We ran r2SCAN+rVV10 on CuInTe2 (space group I-42d) and found that its atomic volume is 30 A^3/atom. Measurements on CuInTe2 (I-42d) find a volume of 29.33 Å³/atom (diffraction).
We ran r²SCAN on Y2Ru2O7 (space group Fd-3m) and found that its density ρ is 6.25 g/cc, its energy relative to competing phases is -19 meV atom⁻¹ and its E_coh per atom is 6.16 eV atom⁻¹.
We ran r2SCAN+rVV10 on monoclinic SSeSi (space group No. 14) and found that its κ_L along a at 300 K (BTE, r2SCAN) is 1.44 W m⁻¹ K⁻¹, its lattice thermal conductivity along the b axis at 300 K (BTE, r2SCAN) is 3.62 W m⁻¹ K⁻¹, its κ_L along c at 300 K (r2SCAN-BTE) is 6.88 W m⁻¹ K⁻¹, its κ-weighted median phonon MFP (r2SCAN, BTE, 300 K) is 32.4 nm, its average LTC at 300 K excluding isotope scattering, from r2SCAN Boltzmann transport calculations is 4.07 W m⁻¹ K⁻¹ and its four-phonon scattering fraction for heat-carrying modes at 300 K from the Boltzmann transport equation with r2SCAN is 10.1 %.
We ran r²SCAN on ScTi4Se8 (space group C2) and found that its percentage of the positive CTE contribution offset by negative-Grüneisen modes at 300 K (r2SCAN) is 13 % and its mean linear thermal expansion coefficient at 300 K within the full quasi-harmonic approximation (r2SCAN) is 9.0 10⁻⁶/K.
We ran an independent-particle absorption spectrum (r2SCAN, shifted to HSE06's gap) on CsSb2S4 (space group P-1) and found that its calculated blueshift of the optical absorption onset from the electronic band gap is 0.59 eV, its birefringence (λ = 589 nm) is 0.460 and its index of refraction n for 589 nm light is 3.20.
We ran r²SCAN on cubic ordered CdTe0.875S0.125 (space group No. 216) and found that its effective mass of electrons is 0.12 m_e.
We ran r²SCAN on rhombohedral Sc-Co-Ni compound Sc4CoNi2 (space group No. 166) and found that its ω_p,mid/ω_p,max (principal values) is 0.98, its planar-surface α_s is 47 %, its visible light transmission (VLT) at 200 nm film thickness is 0.00 %, its localised surface plasmon Q factor (−ε_1/ε_2) for 555 nm light is 0.00, its spectral reflectance at 555 nm is 42 % and its reflectance contrast between polarisations at 555 nm is 2 points.
When orthorhombic vanadium nickel silicide VNiSi (space group No. 62) (gap: HSE06, wavelength: 193, period: 100, width: 30, height: 150) is calculated with r2SCAN, with independent particles, the n (film, λ = 193 nm) is 1.89 and the optical constant k of the film at 193 nm is 1.92.
We ran r²SCAN on cubic Fe-Ir compound FeIr3 (space group No. 221) and found that its rigidity modulus is 162 GPa and its E-modulus is 412 GPa.
When trigonal lead selenide Pb2Se3 (space group No. 164) is calculated with optB86b-vdW, the magnetic moment is 0.0 μB per atom.
We ran r²SCAN on the (0 0 1) face of tetragonal strontium nickel molybdate and found that its surface energy is 1.2 J/m².
We ran r2SCAN+rVV10 on the (10-1) surface of HgIn4Te3 (space group C2/m) and found that its surface energy is 0.3 J/m².
When orthorhombic Cu2MgS2Se2Si (space group No. 31) (temperature: 600, bands: hse06, carriers: holes, doping: 19) is calculated with r2SCAN's bands fitted to HSE06's (with spin-orbit coupling), the electronic band gap used (HSE06 hybrid functional, spin-orbit effects included) is 2.41 eV.
When defect chalcopyrite mercury gallium sulfide (space group No. 82) is calculated with r2SCAN's bands fitted to HSE06's (with spin-orbit coupling), the electronic band gap used (HSE06 hybrid functional, spin-orbit effects included) is 2.64 eV.
We ran r²SCAN on the (1 0 1) face of orthorhombic Ca-Ag-Zn compound CaAgZn (space group No. 62) and found that its surface energy is 0.7 J/m².
When Rh4Pd2In2C (space group P4/mmm) is calculated with linear response in r2SCAN, the total EPC strength is 0.41.